Simulation summary

vdW-DF2 predicts that RhSi$_2$ (Fm$\bar{3}$m) has an energy of formation of -0.18 eV per atom.
DFT-HSE06 predicts that HfZrCN (Pmm2) has an energy of formation of -1.30 eV per atom.
vdW-DF3-opt1 gives RhCuAs (F$\bar{4}$3m) a volume of 15.3 Å³ per atom.
DFT-r2SCAN gives SnPbGe3Si3 (Pm) (-2% biaxial strain in the (001) plane) (remark: without LO-TO splitting) a top optical phonon of 406 cm⁻¹.
GAM predicts that AlVO4 (Cmcm) (remark: doubtful: it includes the strain energy of another functional's geometry) has an energy of formation of -2.12 eV per atom.
r2SCAN+rVV10 predicts that cobalt monoboride (Pnma) ((001)-plane biaxial strain: +0.8%) has a volume of 7.6 Å³ per atom. In the lab, unstrained CoB (Pnma) shows a volume of 7.86 Å³/atom (diffraction).
DFT (LDA) predicts that Y$_3$IrAg$_2$ (P$\bar{3}$m1) has an energy of formation of -0.55 eV per atom.
MACE-MPA-0 (machine-learned potential) predicts that HfTiMoCo (P4mm) (on the lattice of HfTiMoPt) has a lowest optical phonon at the zone centre (negative if imaginary) of 79.90 cm⁻¹.
DFT-PBEsol gives NbMoPt$_6$ (P$\bar{6}$m2) a longitudinal speed of sound in a polycrystal of 4.859 km/s, a transverse speed of sound in a polycrystal of 2.454 km/s and an elastic Debye temperature of 330.7 K.
DFT-HSE06 predicts that Mg4ClF7 (Pm) has a theoretical smallest direct gap of 5.886 eV.
vdW-DF2 predicts that BaPb$_2$V$_6$O$_{18}$ (C2) has a mean electron mass of 3.03 electron masses.
DFT-HSE06 gives Pt$_3$Si (Pm$\bar{3}$m) (remark: without LO-TO splitting) a top optical phonon of 201 cm⁻¹.
MACE-MPA-0 (machine-learned potential) predicts that SnSi$_6$C (P$\bar{4}$2m) has a shear modulus (Hill average) of 26.12 GPa, a Young's modulus (Hill average) of 70.10 GPa, an elastic constant C11 of 106.9 GPa, an elastic constant C12 of 71.18 GPa, an elastic constant C13 of 58.86 GPa and an elastic constant C33 of 84.70 GPa.
TASK predicts that CsLiSe (P$\bar{6}$m2) has a mean electron mass of 0.40 electron masses.
PET-OMat-S (machine-learned potential) predicts that bismuth oxysulfide (P$\bar{3}$m1) ((0001)-plane biaxial strain: -1%) has a volume of 18.7 Å³ per atom.
MS1 gives ordered InP$_{0.5}$As$_{0.5}$ (R3m) ((0001)-plane biaxial strain: +3%) an energy relative to the unstrained cell of 18.33 meV/atom and a mean in-plane stress, positive in tension of 3.284 GPa.